Computed values

1. Sr3Au2 (P4/mbm), 197Au Mössbauer spectrum: DFT-r2SCAN gold quadrupole splitting Δ -0.91 mm/s, principal component of the electric field gradient at the gold site -8.54 ×10²¹ V/m², (V$_{xx}$ − V$_{yy}$)/V$_{zz}$ at the Au site 0.24
2. LaMgAu2Al2 (P-3m1), 197Au Mössbauer spectrum: DFT-r2SCAN gold quadrupole splitting Δ 1.46 mm/s, principal component of the electric field gradient at the gold site 13.7 ×10²¹ V/m², (V$_{xx}$ − V$_{yy}$)/V$_{zz}$ at the Au site 0.00
3. orthorhombic CsAu$_{2}$AsSe$_{4}$ (I222, no. 23), Mössbauer hyperfine parameters of 197Au: r²SCAN+rVV10 gold quadrupole splitting Δ -4.64 mm/s, principal component of the electric field gradient at the gold site -43.2 ×10²¹ V/m², (V$_{xx}$ − V$_{yy}$)/V$_{zz}$ at the Au site 0.28
4. zircon (ZrSiO$_{4}$), defect pair of a F substitutional on O and a F substitutional on O (FO–FO): DFT-r2SCAN (remark: the host may rearrange around F_O–F_O(-1)) trap level E$_{t}$ − E$_{v}$ (−1/−2) 5.28 eV
5. monoclinic Ba$_{2}$LaTaO$_{6}$ (P2$_{1}$/c, no. 14), holes in the valence band: HSE06 + spin-orbit coupling maximum PF/τ at 300 K 22 ×10¹⁰ W/(m K² s), maximum PF/τ at 600 K 33 ×10¹⁰ W/(m K² s), maximum PF/τ at 900 K 39 ×10¹⁰ W/(m K² s)
6. film of orthorhombic CuTe(001) on cubic PbTe(100): r²SCAN+rVV10 with HSE06 band edges (remark: this method failed a lab check: a barrier's change between two metals on one substrate) E$_{c}$ − E$_{F}$ at the interface 0.18 eV, E$_{F}$ − E$_{v}$ at the interface 0.03 eV
7. orthorhombic Pb$_{2}$InGeS$_{5}$ (Cmc2$_{1}$, no. 36): DFT-r2SCAN Fermi-level density of states g(E$_{F}$) in the presence of SOC 0.17 per eV per atom
8. body-centered cubic Rb: revTPSS isotropic shear modulus 0.955 GPa, isotropic Young's modulus 2.56 GPa, polycrystalline Poisson's ratio ν 0.338, C$_{11}$ 3.0 GPa, C$_{12}$ 2.5 GPa, C$_{13}$ 2.5 GPa; vs measured: shear modulus = 0.91 GPa (bcc), Young's modulus = 2.35 GPa (bcc, 298 K), Poisson's ratio = 0.29 (bcc), C11 = 2.96 GPa (single crystal, 298 K), C12 = 2.44 GPa (single crystal, 298 K)
9. Ni3CuO (Pm-3m): DFT-r2SCAN bulk modulus B$_{0}$ 176 GPa
10. rhombohedral GeTe: vdW-DF-cx, Reuss's bound, as under hydrostatic pressure bulk modulus B$_{0}$ 40 GPa; vs measured: bulk modulus = 36.7 GPa (resonant ultrasound spectroscopy at room temperature)
11. BiTeCl/MoS$_{2}$ heterobilayer: r²SCAN+rVV10 with HSE06 band edges electron barrier from MoS$_{2}$ into BiTeCl -1.657 eV
12. rhombohedral Zr$_{2}$AgAl$_{3}$ (R-3m, no. 166): DFT-r2SCAN spin-wave exchange stiffness D 713 meV Å², magnetic exchange stiffness (A$_{ex}$) 4.1 pJ/m
13. Ni5IrGe2 (Pbam), 193Ir Mössbauer spectrum: DFT-r2SCAN iridium quadrupole splitting Δ -3.84 mm/s, principal component of the electric field gradient at the iridium site -24.5 ×10²¹ V/m², (V$_{xx}$ − V$_{yy}$)/V$_{zz}$ at the Ir site 0.31
14. tetragonal Sr$_{5}$Ni$_{2}$Sb (I4/mcm, no. 140): DFT-r2SCAN Sb quadrupolar coupling magnitude 62.7 MHz, highest zero-field quadrupole resonance frequency of the Sb nuclei 18.8 MHz
15. orthorhombic Cr$_{2}$Co$_{5}$Ir (Amm2, no. 38): r²SCAN + spin-orbit coupling iridium orbital moment m$_{orb}$ for S ∥ a 0.090 μ_B, orbital magnetic moment of iridium with spins along the b axis 0.105 μ_B
16. tetragonal FeCo$_{15}$Ni$_{4}$ (P4/mmm, no. 123): r²SCAN + spin-orbit coupling magnetic anisotropy energy density -0.10 MJ/m³, magnetocrystalline energy -0.0069 meV per magnetic atom